{"formula": "CaMgSiO4 olivine", "xc": "r²SCAN", "lattice contribution to the thermal conductivity along a at 300 K (Boltzmann transport, r2SCAN functional) [W m⁻¹ K⁻¹]": 5.08, "b-axis lattice thermal conductivity at 300 K from the Boltzmann transport equation with r2SCAN [W m⁻¹ K⁻¹]": 7.75, "phonon thermal conductivity along the c axis at 300 K from r2SCAN Boltzmann transport calculations [W m⁻¹ K⁻¹]": 7.66, "mean free path above which phonons carry half of the heat at 300 K (Boltzmann transport, r²SCAN) [nm]": 25.6, "average lattice thermal conductivity κL at 300 K without isotope scattering (Boltzmann transport equation, r2SCAN) [W m⁻¹ K⁻¹]": 6.93, "4-phonon to total scattering rate ratio for heat-carrying modes (phonon BTE, r2SCAN, 300 K) [%]": 5.1, "lab value": "thermal conductivity = 3.31 W/(m K) (polycrystal, 98.3% dense, 308 K, steady state on a machined disk)"}
{"formula": "InVO4", "sg": "Cmcm", "xc": "r²SCAN", "lattice contribution to the thermal conductivity along a at 300 K (Boltzmann transport, r2SCAN functional) [W m⁻¹ K⁻¹]": 14.90, "b-axis lattice thermal conductivity at 300 K from the Boltzmann transport equation with r2SCAN [W m⁻¹ K⁻¹]": 9.27, "phonon thermal conductivity along the c axis at 300 K from r2SCAN Boltzmann transport calculations [W m⁻¹ K⁻¹]": 11.43, "mean free path above which phonons carry half of the heat at 300 K (Boltzmann transport, r²SCAN) [nm]": 80.2, "average lattice thermal conductivity κL at 300 K without isotope scattering (Boltzmann transport equation, r2SCAN) [W m⁻¹ K⁻¹]": 11.88, "4-phonon to total scattering rate ratio for heat-carrying modes (phonon BTE, r2SCAN, 300 K) [%]": 6.6}
{"formula": "LaBi2O4Cl", "sg": "P4/mmm", "xc": "r2SCAN+rVV10", "lattice contribution to the thermal conductivity along a at 300 K (Boltzmann transport, r2SCAN functional) [W m⁻¹ K⁻¹]": 8.73, "b-axis lattice thermal conductivity at 300 K from the Boltzmann transport equation with r2SCAN [W m⁻¹ K⁻¹]": 8.73, "phonon thermal conductivity along the c axis at 300 K from r2SCAN Boltzmann transport calculations [W m⁻¹ K⁻¹]": 1.38, "mean free path above which phonons carry half of the heat at 300 K (Boltzmann transport, r²SCAN) [nm]": 23.9, "average lattice thermal conductivity κL at 300 K without isotope scattering (Boltzmann transport equation, r2SCAN) [W m⁻¹ K⁻¹]": 6.30, "4-phonon to total scattering rate ratio for heat-carrying modes (phonon BTE, r2SCAN, 300 K) [%]": 9.8}
{"formula": "Ca2SnS4", "sg": "Pnma", "xc": "r²SCAN", "lattice contribution to the thermal conductivity along a at 300 K (Boltzmann transport, r2SCAN functional) [W m⁻¹ K⁻¹]": 2.53, "b-axis lattice thermal conductivity at 300 K from the Boltzmann transport equation with r2SCAN [W m⁻¹ K⁻¹]": 3.69, "phonon thermal conductivity along the c axis at 300 K from r2SCAN Boltzmann transport calculations [W m⁻¹ K⁻¹]": 4.18, "mean free path above which phonons carry half of the heat at 300 K (Boltzmann transport, r²SCAN) [nm]": 62.7, "average lattice thermal conductivity κL at 300 K without isotope scattering (Boltzmann transport equation, r2SCAN) [W m⁻¹ K⁻¹]": 3.52, "4-phonon to total scattering rate ratio for heat-carrying modes (phonon BTE, r2SCAN, 300 K) [%]": 6.8}